Simulation summary

## Ba$_{3}$Sc$_{2}$O$_{5}$S in P4/mmm, at 600 K
DFT (r2SCAN) results
upper cut-off frequency enclosing 50% of the integrated spectral thermal conductivity κ(ω) for 100 nm grains: 111 cm-1
upper cut-off frequency enclosing 90% of the integrated spectral thermal conductivity κ(ω) for 100 nm grains: 381 cm-1

## Sr$_{4}$OI$_{6}$ in P6$_{3}$mc
r²SCAN and r²SCAN+rVV10 results
remark: signs depend on the cell's orientation
electro-optic coefficient r$_{51}$: -0.82 pm/V
electro-optic coefficient r$_{13}$: -0.40 pm/V
electro-optic coefficient r$_{33}$: -0.04 pm/V

## rubidium tetrafluoroaluminate in Pmmn, at 300 K
DFT (r2SCAN) results
upper cut-off frequency enclosing 50% of the integrated spectral thermal conductivity κ(ω) for 100 nm grains: 294 cm-1
upper cut-off frequency enclosing 90% of the integrated spectral thermal conductivity κ(ω) for 100 nm grains: 511 cm-1

## scheelite-type barium tungsten oxide
DFT (r2SCAN) results
average linear CTE at 100 K: 8.3 10⁻⁶/K
average linear CTE at 200 K: 10.7 10⁻⁶/K
average linear CTE at 300 K: 11.6 10⁻⁶/K
average linear CTE at 400 K: 12.0 10⁻⁶/K
average linear CTE at 500 K: 12.3 10⁻⁶/K
average linear CTE at 700 K: 12.5 10⁻⁶/K
experiment: linear thermal expansion coefficient 23 10⁻⁶/K (single crystal, along c, 298.15 to 573.15 K)

## YAlS$_{3}$ in Pnma
DFT (r2SCAN) results
frequency of the strongest IR mode: 251 cm-1
infrared intensity I$_{IR}$ of the strongest IR-active phonon: 705 km/mol
IR intensity summed over all modes: 3555 km/mol
highest polar longitudinal optical phonon frequency: 421 cm-1

## ZnScCrO$_{4}$ in Imma
r²SCAN+U results
Zn-projected mean phonon frequency: 179 cm-1
Sc-projected mean phonon frequency: 299 cm-1
Cr-projected mean phonon frequency: 310 cm-1
O-projected mean phonon frequency: 464 cm-1

## Ga4SnO7 in Pmn21
DFT (r2SCAN) results
Kurtz–Perry effective second-harmonic generation coefficient d$_{KP}$: 1.28 pm/V
maximum second-order NLO coefficient d for co-polarized fundamental and SH waves: 1.90 pm/V
Miller's delta: 0.078 pm/V

## AgTaWO6 in R3, at 600 K
DFT (r2SCAN) results
κ$_{L}$,a: 2.7 W/m·K
LTC along the b-axis: 2.7 W/m·K
κ$_{ph}$ ∥ c: 2.7 W/m·K

## Mg$_{3}$HgSe$_{4}$ in Pmn2$_{1}$
r²SCAN and r²SCAN+rVV10 results
remark: signs depend on the cell's orientation
electro-optic coefficient r$_{33}$: -3.59 pm/V
electro-optic coefficient r$_{13}$: 2.21 pm/V
electro-optic coefficient r$_{51}$: 1.86 pm/V
electro-optic coefficient r$_{23}$: 1.74 pm/V
electro-optic coefficient r$_{42}$: 1.60 pm/V

## Mn$_{2}$FeNbO$_{6}$ in R3
r²SCAN+U and HSE06 results
maximum longitudinal piezoelectric stress coefficient: 2.66 C m⁻²
longitudinal d$_{max}$: 16.8 pC/N
maximum shear piezoelectric charge constant: 31.3 pC/N
hydrostatic charge coefficient d$_{h}$ (absolute value): 10.9 pC/N
maximum longitudinal piezoelectric voltage coefficient: 57.5 mV m/N
square of the maximum thickness-mode electromechanical coupling factor: 10.7 %

## barium trimolybdate in P2$_{1}$/c
DFT (r2SCAN) results
ion-clamped dielectric constant: 4.38
ionic contribution to the dielectric constant: 17.7
refractive index n: 2.09
optical birefringence: 0.270
reflectance in the transparent region below the gap: 0.125
electronic polarizability α$_{e}$: 24.5 Å³ per formula unit

## Ba2MgC6O6N6 in R-3, electrons
r²SCAN + SOC results
absolute Seebeck coefficient S(T = 900 K) at doping level N = 1e+18 cm⁻³: -784 μV/K
absolute Seebeck coefficient S(T = 900 K) at doping level N = 1e+19 cm⁻³: -585 μV/K
absolute Seebeck coefficient S(T = 900 K) at doping level N = 1e+20 cm⁻³: -387 μV/K
absolute Seebeck coefficient S(T = 900 K) at doping level N = 1e+21 cm⁻³: -191 μV/K